Simulation summary

## PtAgKF$_{6}$ (P312), (0001) plane strained biaxially by +2%
OFR2 results
strain energy per atom: 2.880 meV per atom
mean in-plane normal stress in the tension-positive convention: 1.225 GPa

## BaCa$_{2}$I$_{6}$ (P-31m), at p = 1 GPa
r2SCAN results
computed VBM–CBM gap: 3.8 eV

## Sn$_{3}$SeTe$_{2}$ (P-3m1), -1% axial strain in the [0001] direction
WC results
computed VBM–CBM gap: 0.0 eV

## InPt$_{2}$Y$_{2}$ (P4/mbm), (001) plane strained biaxially by +3%
HLE17 results
remark: doubtful
N(E) within ~0.2 eV of E$_{F}$: 0.551 states/eV per atom

## Zn$_{2}$CdS$_{2}$Se (R3m)
Stillinger-Weber (force field) results
elastic constant C$_{44}$: 29.99 GPa
ν$_{VRH}$: 0.312
longitudinal acoustic velocity (polycrystalline average): 5.046 km/s
polycrystalline shear wave velocity: 2.635 km/s
Debye temperature from elastic constants: 312.1 K

## MgCaSrPAs (Cmc2$_{1}$), (100) plane strained biaxially by +3.6%
HSE06 results
maximum first-shell bond length around magnesium: 2.822 Å
strain component in the direction normal to (100): -1.773 %

## InCdLi$_{2}$ (F-43m)
PBEsol results
lowest zone-center optical phonon frequency (negative if imaginary): 124.2 cm-1

## Sr$_{2}$GePtO$_{6}$ (Fm-3m)
PBEsol results
formation enthalpy: -1.9 eV/atom

## rock-salt InN (Fm-3m)
r2SCAN results
remark: without LO-TO splitting
maximum zone-center phonon frequency (no LO-TO splitting): 283 cm-1
experiment: InN (F-43m): highest zone-centre phonon 457 cm⁻¹ (film, Raman scattering)

## Hf2Nb2C3 (C2/m)
PBEsol results
N(E) within ~0.2 eV of E$_{F}$: 0.301 states/eV per atom

## PdAsSe (P213)
r2SCAN results
calculated density: 7.457 g cm⁻³
⟨d$_{NN}$⟩: 2.462 Å
lattice parameter a: 6.143 Å
mean As-site bond distance (CN = 4): 2.501 Å
experiment: a = 6.095 Å (X-ray diffraction); PdAsSe (kalungaite, Pa-3): density 7.59 g/cm³ (calculated from X-ray cell, natural mineral)

## TiLi$_{2}$F$_{6}$ (P4$_{2}$/mnm), (100) plane strained biaxially by +1.6%
r2SCAN results
average volume per atom: 11 Å³/atom
experiment: unstrained TiLi2F6 (P42/mnm): volume 10.64 Å³/atom (diffraction)

## Ga$_{2}$Al$_{4}$AsBi$_{5}$ (P3m1), (11-20) plane strained biaxially by +2%
MS1 results
strain energy per atom: 4.996 meV per atom
mean in-plane normal stress in the tension-positive convention: 1.778 GPa

## Co$_{8}$Ti (I4/mmm)
PET-OMat-S (machine-learned potential) results
remark: without LO-TO splitting
maximum zone-center phonon frequency (no LO-TO splitting): 251 cm-1

## Al$_{4}$RhCo (Cmmm)
PBEsol results
average volume per atom: 13 Å³/atom

## CH$_{4}$N$_{2}$Se (P-42$_{1}$m), +3% biaxial strain in (001), no Poisson relaxation
r²SCAN+D4 results
remark: doubtful
hole effective mass m$_{h}$* harmonically averaged over directions: 2.419 m_e

## SnSe2 (R-3m), +2% uniaxial strain along [11-20]
r²SCAN+D3(BJ) results
strain energy per atom: 3.075 meV per atom
uniaxial normal stress (compression negative): 1.829 GPa

## Pd$_{7}$Mo (P-6m2)
HSE06 results
lowest zone-center optical phonon frequency (negative if imaginary): -31.16 cm-1

## AlPSe (P2$_{1}$/m)
MACE-MPA-0+D3(BJ) (machine-learned potential) results
modulus of rigidity (Hill average): 13.25 GPa
VRH-averaged elastic modulus E: 34.01 GPa
ν$_{VRH}$: 0.284

## Si2C3 (C2/m), +1% uniaxial strain along [100]
r2SCAN results
maximum first-shell bond length around carbon: 1.936 Å
⟨ε$_{⊥}$⟩: -0.136 %

## AlIn$_{2}$P$_{2}$As (I4/mmm)
r2SCAN results
formation enthalpy: -0.1 eV/atom

## Pt5Ni2 (I4/mmm), +0.5% uniaxial strain along [110]
HISS results
remark: doubtful: the cells may be in different spin or electronic states, so their differences needn't come from the stated change
N(E) within ~0.2 eV of E$_{F}$: 0.458 states/eV per atom
DOS spin polarization near E$_{F}$: -48.61 %
maximum local spin moment: 1.021 Bohr magnetons

## NbMnCdZnO$_{6}$ (P1), opposite spins on successive (001) layers
r²SCAN+rVV10 results
maximum local spin moment: 3.376 Bohr magnetons

## Ti3TaAl2N2 (P-3m1)
rSCAN results
computed VBM–CBM gap: 0.0 eV